{"compound": "Ga2SeS", "space_group": "P-6m2", "system": "-1.5% biaxial strain in the (0001) plane", "method": "HSE06@PBE", "theoretical bandgap [eV]": 2.1}
{"compound": "MgZnO2", "space_group": "P3m1", "system": "P3m1 atomic arrangement with 17% mixed pairs", "measured": "MgZnO2 (alloy, P63mc): band gap = 4.5 eV (film)", "method": "GGA-PBEsol", "theoretical bandgap [eV]": 1.4}
{"compound": "Bi2O2Se", "space_group": "I4/mmm", "system": "at 3 gigapascals", "method": "MACE-MPA-0 (machine-learned potential)", "lowest zone-centre optic mode frequency (negative when imaginary) [cm⁻¹]": 55.15}
{"compound": "Li3Sb", "space_group": "P4/mmm", "method": "PET-OMat-S (machine-learned potential)", "heat of formation [eV per atom]": -0.5}
{"compound": "WMoO6", "system": "two-dimensional (2D) nanosheet, biaxially strained in plane by +0.8%", "method": "GGA-PBEsol", "mean nearest-neighbor separation [Å]": 1.807, "geometric thickness (center to center of the outermost atoms) [Å]": 6.303, "distance from tungsten to the closest atom in its first coordination shell [Å]": 1.698, "longest center-to-vertex distance in the W coordination polyhedron [Å]": 1.947}
{"compound": "Ta2O5", "space_group": "Pbam", "system": "+1.2% shear strain between [100] and [010]", "method": "GGA-PBE", "remark": "doubtful", "direction-averaged hole mass m_h (harmonic mean) [m_0]": 4.934}
{"compound": "BaSrZrPbO6", "space_group": "Pmmm", "system": "with the lattice vectors of BaSrZrTiO6", "method": "GGA-PBEsol", "average electron effective mass [m_0]": 0.33}
{"compound": "Ge", "space_group": "P43212", "system": "+0.75% uniaxial strain along [110]", "measured": "unstrained Ge (P43212): volume = 20.45 Å³/atom (diffraction)", "method": "GGA-PBE", "volume [Å³/atom]": 22}
{"compound": "Ti4Co7Ge6", "space_group": "Im-3m", "system": "[110]–[001] shear strain: +2.25%", "method": "GGA-PBEsol", "remark": "doubtful", "N(E) within ~0.4 eV of E_F [states/eV per atom]": 0.627}
{"compound": "cubic K3Bi", "space_group": "Fm-3m", "measured": "a = 8.805 Å (BiF3 type); K3Bi (hexagonal, P63/mmc): density = 2.98 g/cm³ (calculated density)", "method": "r²SCAN", "a-axis lattice constant [Å]": 8.607, "D_calc [g/cm3]": 3.398, "mean nearest-neighbor separation [Å]": 3.727, "distance from bismuth to the closest atom in its first coordination shell [Å]": 3.727, "longest center-to-vertex distance in the Bi coordination polyhedron [Å]": 3.727}
{"compound": "4H-ZnS", "space_group": "P63mc", "system": "under biaxial strain of -0.75% in the (0001) plane", "method": "Stillinger-Weber (force field)", "lowest zone-centre optic mode frequency (negative when imaginary) [cm⁻¹]": 56.27}
{"compound": "Fe9Pt2Pd", "space_group": "P4/mmm", "method": "PW91", "theoretical bandgap [eV]": 0.0}
{"compound": "NbNi3", "space_group": "Pm-3m", "system": "at 7.5 GPa", "method": "RPBE", "theoretical bandgap [eV]": 0.0}
{"compound": "TiNiSi2", "space_group": "P4/mmm", "system": "under biaxial strain of +2% in the (001) plane", "method": "GGA-PBEsol", "N(E) within ~0.2 eV of E_F [states/eV per atom]": 0.457, "Fermi velocity averaged over the Fermi surface [10⁵ m/s]": 4.396, "energy relative to the unstrained structure [meV atom⁻¹]": 7.732, "half-trace of the in-plane stress tensor (compression negative) [GPa]": 5.322}
{"compound": "InBi", "space_group": "P4/nmm", "system": "+1.2% uniaxial strain parallel to [001]", "method": "GGA-PBE", "strain averaged over the two transverse directions [%]": -0.336}
{"compound": "GeSi3O8", "space_group": "C2", "system": "under biaxial strain of +1.6% in the (001) plane", "method": "DFT-LDA", "a-axis lattice constant [Å]": 7.060, "unit-cell parameter b [Å]": 7.049, "cell parameter along the c axis [Å]": 6.843, "D_calc [g/cm3]": 2.778, "mean nearest-neighbor separation [Å]": 1.623, "distance from silicon to the closest atom in its first coordination shell [Å]": 1.609}
{"compound": "CaPb2Zr3O9", "space_group": "Amm2", "system": "-1% uniaxial strain parallel to [010]", "method": "GGA-PBEsol", "energy relative to the unstrained structure [meV atom⁻¹]": 0.824, "uniaxial stress σ (positive in tension) [GPa]": -1.797}
{"compound": "MoTaS2Se2", "space_group": "P3m1", "method": "PBE+D3(BJ)", "volume [Å³/atom]": 19}
{"compound": "MgSnSTe", "space_group": "P4/mmm", "system": "at 1.5 gigapascals", "method": "GGA-PBEsol", "N(E) within ~0.2 eV of E_F [states/eV per atom]": 0.101}
{"compound": "Sr2MoMnO6", "space_group": "P4/mmm", "method": "DFT-LDA", "heat of formation [eV per atom]": -2.8}
{"compound": "WSeTe", "space_group": "P-3m1", "system": "under biaxial strain of +2% in the (0001) plane", "method": "DFT-LDA", "lowest zone-centre optic mode frequency (negative when imaginary) [cm⁻¹]": 27.60}
{"compound": "Sn2CSi5", "space_group": "Cmm2", "system": "-2.25% axial strain along [010] at fixed cross-section", "method": "PBE0", "remark": "doubtful: the k-points may have missed a band edge, or a crossing of bands", "theoretical E_g (direct) [eV]": 0.357}
{"compound": "antifluorite Rb2Se", "method": "SCAN", "theoretical bandgap [eV]": 2.2}
{"compound": "GaB7N4Sb4", "space_group": "Pmm2", "method": "DFT-LDA", "N(E) within ~0.4 eV of E_F [states/eV per atom]": 0.282}
{"compound": "willemite-II Si3N4", "system": "at 12 gigapascals", "measured": "Si3N4 (phase not stated) at ambient pressure: density = 3.2 g/cm³", "method": "GGA-PBEsol", "a-axis lattice constant [Å]": 6.365, "D_calc [g/cm3]": 3.613, "mean nearest-neighbor separation [Å]": 1.725, "distance from nitrogen to the closest atom in its first coordination shell [Å]": 1.725, "longest center-to-vertex distance in the N coordination polyhedron [Å]": 1.725, "relative change in volume ΔV/V_0 [%]": -4.188}
{"compound": "CuZnO2", "space_group": "P3m1", "method": "RPBE", "heat of formation [eV per atom]": -0.8}
{"compound": "Zr4Al3", "space_group": "P6/mmm", "system": "+2.4% biaxial (0001) strain at constant perpendicular cell length", "method": "GGA-PBE", "N(E) within ~0.2 eV of E_F [states/eV per atom]": 0.507, "energy relative to the unstrained structure [meV atom⁻¹]": 16.63, "half-trace of the in-plane stress tensor (compression negative) [GPa]": 5.673}
{"compound": "MgY4ScFe2", "space_group": "R-3m", "system": "with the lattice vectors of MgY4ScOs2", "method": "optB88-vdW", "N(E) within ~0.2 eV of E_F [states/eV per atom]": 1.473, "spin polarisation near the Fermi level [%]": -44.73, "max. atomic spin moment m_s [Bohr magnetons]": 1.877}
{"compound": "ZnSnO3", "space_group": "R32", "system": "+2% biaxial (0001) strain at constant perpendicular cell length", "method": "rigid-ion Morse (force field)", "energy relative to the unstrained structure [meV atom⁻¹]": 9.909, "half-trace of the in-plane stress tensor (compression negative) [GPa]": 6.712}
{"compound": "WMo3", "space_group": "R-3m", "system": "+2.4% uniaxial strain parallel to [1-100]", "method": "GGA-PBE", "strain averaged over the two transverse directions [%]": -0.726}
{"compound": "Ta3MoSi4", "space_group": "Pm", "method": "PET-OMat-S (machine-learned potential)", "volume [Å³/atom]": 15}
{"compound": "CdHgTe2", "space_group": "P-6m2", "system": "initial symmetry P-6m2", "method": "GGA-PBEsol", "remark": "doubtful", "N(E) within ~0.2 eV of E_F [states/eV per atom]": 0.243}